Calculated properties

With DFT (PBEsol), we obtain for rhombohedral ordered Ge0.2Si0.8 (space group R3m) (-1.5% [11-20] uniaxial strain) a length of lattice vector a of 3.870 Å, a cell parameter along the c axis of 47.52 Å, a theoretical density of 3.019 g/cm³, a ⟨dNN⟩ of 2.356 Å, a minimum distance from Si to its nearest neighbors of 2.348 Å and a longest Si bond length in the first coordination shell of 2.400 Å.
Calculations on TaPbSe2 (space group P-6m2) (at 3 GPa) with DFT (PBEsol) yield a length of lattice vector a of 3.375 Å, a cell parameter along the c axis of 9.250 Å, a theoretical density of 9.937 g/cm³, a ⟨dNN⟩ of 2.663 Å, a minimum distance from Pb to its nearest neighbors of 2.958 Å and a longest Pb bond length in the first coordination shell of 2.958 Å. Experimentally, TaPbSe2 (alpha phase, hexagonal, P-6m2) at ambient pressure has a = 3.45, c = 9.35 Å (X-ray diffraction).
With DFT (PBEsol), we obtain for ScAlO3 (space group C2/m) (-0.8% biaxial strain in the (001) plane) a cell volume per atom of 11.1 Å³ per atom. Experiment gives unstrained ScAlO3 (Pnma) a volume of 9.30 Å³/atom (293 K, diffraction).
Calculations on trigonal ordered CdS0.5Se0.5 (space group P3m1) with DFT-LDA yield a cell volume per atom of 25.7 Å³ per atom.
Calculations on GaI (space group C2/m) with DFT-LDA yield a cell volume per atom of 31.6 Å³ per atom.
With DFT (PBEsol), we obtain for orthorhombic In2NP (space group Pmc2_1) a length of lattice vector a of 3.830 Å, a b lattice parameter of 6.646 Å, a cell parameter along the c axis of 6.265 Å, a theoretical density of 5.719 g/cm³, a ⟨dNN⟩ of 2.266 Å and a minimum distance from In to its nearest neighbors of 2.173 Å.
Calculations on RuAl2 (space group I4/mmm) (-1% uniaxial strain along [100]) with DFT (PBE) yield a ΔE vs. the undeformed cell of 1.105 meV/atom and a uniaxial stress (+ tensile, − compressive) of -2.346 GPa.
With MACE-MPA-0 (machine-learned potential), we obtain for cubic MnPtAgAl (space group F-43m) a shear modulus (VRH average) of 25.94 GPa, a Hill Young's modulus EH of 73.53 GPa, an elastic stiffness c11 of 153.0 GPa, an elastic stiffness c12 of 146.5 GPa, an elastic stiffness c44 of 71.52 GPa and a ν_VRH of 0.417.
With DFT (PBEsol), we obtain for antifluorite Rb2S (space group Fm-3m) (at 3 GPa) a lowest q = 0 optical phonon frequency ν_opt (minus sign if imaginary) of 98.07 cm⁻¹, an orientationally averaged electronic relative permittivity εr,∞ of 3.375, a long-wavelength index of refraction (isotropic average) of 1.837 and a birefringence (ne − no) of 0.000.
Calculations on tetragonal Bi2VAsO8 (space group I-4) ((110) biaxial strain, ε = -0.8%) with DFT (PBE) (remark: doubtful) yield an electron effective mass m* of 2.33 m_e.
With DFT (PBEsol), we obtain for rhombohedral diiron trioxide (Fe2O3) (space group R-3c) a cell volume per atom of 8.5 Å³ per atom. Measurements on Fe2O3 (C2/c) find a volume of 10.07 Å³/atom (293 K, diffraction).
With DFT-LDA, we obtain for tetragonal CoNi2Sn6 (space group I4/mmm) a density of states within about 0.2 eV of the Fermi energy of 0.401 states/eV per atom.
With DFT (PBEsol), we obtain for tetragonal MgLaLuO4 (space group I4mm) an E_f of -3.17 eV/atom.
With DFT (PBE), we obtain for rhombohedral ordered Sn0.125Si0.875C (space group R3m) (+1% [11-20] uniaxial strain) an average lateral strain of -0.153 %.
With hybrid DFT (HSE06), we obtain for rhombohedral ordered Sn1.5Ge1.5As4 (space group R-3m) a calculated energy gap of 0.00 eV.
Calculations on tetragonal Zn4SSe2Te (space group I-4) with Stillinger-Weber (force field) yield a shear modulus (VRH average) of 33.28 GPa, a Hill Young's modulus EH of 87.11 GPa, an elastic stiffness c11 of 111.3 GPa, an elastic stiffness c12 of 59.85 GPa, an elastic stiffness c13 of 58.09 GPa and an elastic stiffness c33 of 108.2 GPa.
Calculations on vacancy-ordered double perovskite cesium hexaiodoplatinate(IV) with DFT (PBE) yield a calculated direct band gap of 0.643 eV. When it is measured, the optical gap is 1.3 eV (powder, UV-vis-NIR with integrating sphere).
With hybrid DFT (HSE06), we obtain for trigonal MoSTe (space group P-3m1) (+3% biaxial (0001) strain at constant perpendicular cell length) a calculated energy gap of 0.35 eV.
With DFT (r2SCAN), we obtain for monoclinic ordered Sn0.75Si0.25O2 (space group C2/m) a cell volume per atom of 10.9 Å³ per atom.
With DFT (PBEsol), we obtain for trigonal ordered MgS0.5Se0.5 (space group P3m1) a cell volume per atom of 24.3 Å³ per atom.
With DFT (PBEsol), we obtain for rhombohedral ScTi2FeO6 (space group R3) a density of states within about 0.2 eV of the Fermi energy of 0.376 states/eV per atom, a spin polarisation of the electronic states near the Fermi level of -99.47 % and a maximum site-projected spin moment of 3.405 Bohr magnetons.
With HSE06@PBE, we obtain for rhombohedral ordered RuGe0.25Si0.75 (space group R3) (remark: doubtful: the step to a band edge, which was taken from another method's bands, may not hold here) a calculated direct band gap of 0.414 eV.
With DFT (PBEsol), we obtain for hexagonal iron monoantimonide (FeSb) (space group P6_3/mmc) (NSP calculation) a density of states within about 0.4 eV of the Fermi energy of 1.281 states/eV per atom and a total energy with respect to the ferromagnetically initialised solution of 114.8 meV per Fe atom.
With GFN1-xTB (tight binding), we obtain for PbSi4CGe4 (space group R3m) (at 2 GPa) a density of states within about 0.2 eV of the Fermi energy of 0.341 states/eV per atom.